{"compound": "Nb₅MoC₃N₃", "space_group": "P3m1", "method": "TPSS", "V/N [Å³ per atom]": 10.8}
{"compound": "RbBa₂O₆At", "space_group": "R3̄", "method": "PBEsol", "bulk modulus [GPa]": 50}
{"compound": "Hf2Nb2VN5", "space_group": "P3m1", "method": "HSE06", "density of states within about 0.2 eV of the Fermi energy [states/eV per atom]": 0.270}
{"compound": "Na₆OTe₂", "space_group": "P3̄m1", "method": "HSE06", "theoretical Eg [eV]": 2.23}
{"compound": "CaRh₃InGe", "space_group": "P6̄m2", "method": "PBEsol", "frequency of the lowest Γ-point optical mode (negative values denote imaginary frequencies) [cm-1]": -30.80}
{"compound": "Ag2Zn2AlGaTe6", "space_group": "P1", "method": "r2SCAN50", "theoretical Eg (direct) [eV]": 3.578}
{"compound": "Cs3Ag2Br", "space_group": "P4/mmm", "system": "on the lattice of Cs3Ag2I", "method": "HSE06", "remark": "without LO-TO splitting", "highest-frequency Γ mode without LO–TO splitting [cm-1]": 68}
{"compound": "c-BN", "system": "[001] axis strained uniaxially by -1.2%", "method": "HSE06", "theoretical Eg (direct) [eV]": 10.46, "expt.": "BN (hexagonal (h-BN), P63/mmc): smallest direct gap 6.45 eV (film, doped, 300 K, photocurrent excitation spectroscopy)"}
{"compound": "MgZn₂S₂Te", "space_group": "P3m1", "method": "PET-OMat-S (machine-learned potential)", "V/N [Å³ per atom]": 24.2}
{"compound": "Hf2InN", "space_group": "P63/mmc", "method": "PET-OMat-S (machine-learned potential)", "V/N [Å³ per atom]": 17.0}
{"compound": "Fr5CuO2Po", "space_group": "P4/mmm", "method": "PBEsol", "V/N [Å³ per atom]": 38.9}
{"compound": "MgZnRb₂F₆", "space_group": "Fm3̄m", "method": "LDA", "V/N [Å³ per atom]": 12.8}
{"compound": "Cs₂Au₂Zn₂Te₃Se", "space_group": "Cm", "method": "DSH", "theoretical Eg [eV]": 3.08}
{"compound": "TiV₄AlC₂", "space_group": "P6̄m2", "method": "HSE06", "theoretical Eg [eV]": 0.00}
{"compound": "Pd₃SeS₅", "space_group": "R3", "method": "rVV10", "density of states within about 0.2 eV of the Fermi energy [states/eV per atom]": 0.343, "arithmetic mean of the Voigt and Reuss shear moduli [GPa]": 29.46, "polycrystalline Young's modulus (Hill) [GPa]": 75.77, "C11 [GPa]": 153.4, "C12 [GPa]": 55.04, "C13 [GPa]": 37.26}
{"compound": "WC", "space_group": "Fm3̄m", "method": "LDA", "density of states within about 0.2 eV of the Fermi energy [states/eV per atom]": 0.507}
{"compound": "TeCl₃", "space_group": "Cm", "system": "at p = 2 GPa", "method": "r2SCAN+D3(BJ)", "V/N [Å³ per atom]": 26.5}
{"compound": "MgPb₂Ge₂S₅", "space_group": "R3m", "method": "PBEsol", "formation energy [eV per atom]": -0.59}
{"compound": "TaPt₆Sn", "space_group": "P4/mmm", "method": "HSE06", "frequency of the lowest Γ-point optical mode (negative values denote imaginary frequencies) [cm-1]": 63.53}
{"compound": "Ti2CuGe", "space_group": "P4/mmm", "method": "r²SCAN", "formation energy [eV per atom]": -0.39}
{"compound": "InB₄N₅", "space_group": "Imm2", "method": "HSE06", "theoretical Eg [eV]": 3.18}
{"compound": "CuAu-I ordered InGaAs2", "space_group": "P-4m2", "system": "+1% uniaxial strain along [001]", "method": "LDA (VWN)", "theoretical Eg [eV]": 0.00, "expt.": "Ga0.5In0.5As (alloy): band gap 0.8 eV (polycrystal, 100 K, direct, n = 5e16 to 2.5e18 cm-3, photoconductivity)"}
{"compound": "Sn2NbTe6", "space_group": "C2/m", "method": "rVV10", "volumetric mass density [g/cm^3]": 6.314, "average nearest-neighbor distance ⟨dNN⟩ [angstrom]": 2.917, "unit cell dimension a [angstrom]": 14.78, "cell parameter along the b axis [angstrom]": 4.019, "cell length c [angstrom]": 9.778, "conventional unit-cell parameter β [deg]": 97.14}
{"compound": "Ta2Pb", "space_group": "I4/mmm", "system": "-1.2% biaxial strain in the (110) plane", "method": "r²SCAN", "ε⊥ (normal to the (110) plane) [%]": 0.806}